Ca2Rh3Cd (space group R-3m, No. 166)
functional: PET-OMat-S (machine-learned potential)
formation energy: -0.36 eV per atom

YRhCoP2 (space group I-4m2)
functional: MS-PBEl
remark: not the ground state
density of states within about 0.2 eV of the Fermi level: 0.339 states/eV per atom
spin polarisation near the Fermi level: 12.79 %
largest spin moment on one atom: 1.124 μB

TaN (space group Pm-3m)
functional: DFT (LDA)
volume: 12.2 Å³ per atom
measured: TaN (P6/mmm): volume = 11.31 Å³/atom (diffraction)

CoIrPt8 (space group P4/m)
functional: HSEsol
theoretical band gap: 0.00 eV

TaPdZn2 (space group P4/mmm, No. 123)
functional: DFT-r2SCAN
resistivity from phonons at 300 K (in the basal plane): 13.35 μΩ cm
resistivity from phonons at 300 K (along c): 18.47 μΩ cm
electron-phonon coupling constant λ: 0.382
electrons' mean free path at 300 K: 9.460 nm

TiMoGe2Si2 (space group Amm2, No. 38)
functional: DFT-PBEsol
volume: 14.3 Å³ per atom

AuGaS2 (space group I-42d, No. 122)
functional: B1WC
theoretical band gap: 0.93 eV

Rb3TlCl4 (space group I4/mmm, No. 139)
functional: DFT-r2SCAN
volume: 35.3 Å³ per atom

V3Ru2Ir (space group C2/m), on the lattice of V3Co2Ir
functional: DFT-r2SCAN
remark: without LO-TO splitting
highest zone-center phonon frequency: 313 cm⁻¹

MgZr3 (space group P-6m2)
functional: DFT-PBEsol
formation energy: 0.04 eV per atom

Ca2Co2AgAuGe4 (space group C222, No. 21)
functional: DFT-HSE06
remark: not the ground state
theoretical band gap: 0.00 eV

CoCrF6 (space group R-3)
functional: PBEsol+DMFT
remark: not the ground state
largest lasting moment of a d shell in the paramagnet: 3.868 μB
largest instantaneous moment of a d shell: 3.884 μB

SrGaSi (space group I4_1md, No. 109)
functional: DFT-PBEsol
elastic constant C33: 148.3 GPa
elastic constant C44: 46.10 GPa
Drude plasma energy (mean over directions): 4.164 eV
Drude plasma energy (in the basal plane): 4.241 eV
Drude plasma energy (along c): 4.005 eV
resistivity times mean free path, ρλ (mean over directions): 17.54 10⁻¹⁶ Ω m²

Ba2MnTeO6 (space group Fm-3m, No. 225), +1.5% biaxial strain in the (001) plane, other dimensions held
functional: PBE0
remark: not the ground state; without LO-TO splitting
highest zone-center phonon frequency: 699 cm⁻¹

RbAgC2 (space group P4/mmm)
functional: DFT-r2SCAN
formation energy: 0.27 eV per atom

HfV4W (space group F-43m, No. 216)
functional: HSE03
density of states within about 0.2 eV of the Fermi level: 1.307 states/eV per atom